[DFT (PBE)] Li2CuTeS3I [Cm], under biaxial strain of -1% in the (010) plane: average volume per atom = 23.9 Å³ per atom
[r2SCAN+rVV10] GaBAsP [R3m], uniaxial [1-100] strain of +1.5%: average volume per atom = 17.0 Å³ per atom
[DFT (r2SCAN)] TlAuNP [R3m], at 3 GPa: average volume per atom = 19.2 Å³ per atom
[DFT (PBE)] Bi4AsO4Br [C2/m]: average volume per atom = 20.1 Å³ per atom
[optB88-vdW] pilsenite (Bi4Te3) [R-3m]: average volume per atom = 37.1 Å³ per atom; vs expt.: volume = 34.22 Å³/atom (diffraction)
[DFT (PBEsol)] Au4Ag [C2/m], uniaxial [010] strain of +1%: average volume per atom = 16.9 Å³ per atom
[DFT (PBEsol)] K4MoCO6 [C2]: average volume per atom = 16.7 Å³ per atom
[DFT (PBEsol)] FePt [Pm-3m] (remark: not the ground state): average volume per atom = 13.7 Å³ per atom; vs expt.: FePt (P4/mmm): volume = 13.70 Å³/atom (diffraction)
[DFT (r2SCAN)] MnFe2Pt [P-6m2] (remark: doubtful): average volume per atom = 13.8 Å³ per atom
[optB88-vdW] RbPbI2Br [Pmmm], at 3 GPa: average volume per atom = 39.0 Å³ per atom
[DFT (PBEsol)] B2 MnPd [Pm-3m] (remark: not the ground state): average volume per atom = 14.5 Å³ per atom; vs expt.: volume = 15.63 Å³/atom (diffraction)
[PET-OMAD-S (machine-learned potential)] fcc Ca [Fm-3m], at 4 GPa: average volume per atom = 33.9 Å³ per atom; vs expt.: Ca (Fm-3m) at ambient pressure: volume = 43.63 Å³/atom (299 K, diffraction)
[DFT (PBEsol)] MgZn4S4Se [R3m]: average volume per atom = 21.0 Å³ per atom
[DFT (r2SCAN)] TaNbW2O8 [Pm], uniaxial [001] strain of +2%: average volume per atom = 11.4 Å³ per atom
[DFT (r2SCAN)] orthorhombic La2TiO5, under biaxial strain of -1% in the (010) plane: average volume per atom = 15.3 Å³ per atom; vs expt.: unstrained La2TiO5 (Pnma): volume = 15.46 Å³/atom (293 K, diffraction)
[DFT (PBE)] NiAl7 [Cmmm], uniaxial [100] strain of -3%: average volume per atom = 15.4 Å³ per atom
[DFT (PBE)] HgIn [R-3m]: average volume per atom = 27.3 Å³ per atom; vs expt.: volume = 24.34 Å³/atom (diffraction)
[DFT-LDA] Sn6O [P-31m]: average volume per atom = 23.1 Å³ per atom
[PBE+D2] α-Sn: average volume per atom = 34.2 Å³ per atom; vs expt.: volume = 34.19 Å³/atom (diffraction)
[SevenNet-0 (machine-learned potential)] Ca2Cd3As3 [P4mm] (remark: doubtful: it relaxed to a cell whose proportions differ from the given one's by over 8%): average volume per atom = 23.8 Å³ per atom
[DFT (PBEsol)] CdZnSe2 [P6_3mc], under biaxial strain of +1.5% in the (0001) plane: average volume per atom = 25.7 Å³ per atom
[PET-OMAD-S (machine-learned potential)] Ti2NbAl5 [Pmm2]: average volume per atom = 15.8 Å³ per atom
[AM05] Cd2SSe [P-4m2]: average volume per atom = 26.7 Å³ per atom
[PBE+D3(BJ)] MgSn3O4 [P4mm], at 2 GPa: average volume per atom = 16.2 Å³ per atom
[PET-OMat-S (machine-learned potential)] Fe3Co3Si2 [R3m], under biaxial strain of -4.5% in the (0001) plane: average volume per atom = 10.5 Å³ per atom
[PBE+D3(BJ)] CdSnZn2O4 [Imm2]: average volume per atom = 15.8 Å³ per atom
[DFT (PBE)] Ti2Ni21C6 [Fm-3m]: average volume per atom = 9.6 Å³ per atom
[DFT (PBEsol)] Ba3ZrTi2O9 [Cmm2], at 2.5 GPa: average volume per atom = 13.3 Å³ per atom
[DFT (PBE)] TaSiC2 [P3m1]: average volume per atom = 12.4 Å³ per atom
[MACE-MPA-0 (machine-learned potential)] hexagonal LiZnSb [P63mc]: average volume per atom = 20.7 Å³ per atom
[rev-vdW-DF2] rocksalt PbTe: average volume per atom = 34.7 Å³ per atom; vs expt.: volume = 33.73 Å³/atom (diffraction)
[RPBE] LiAl2 [Fm-3m]: average volume per atom = 18.4 Å³ per atom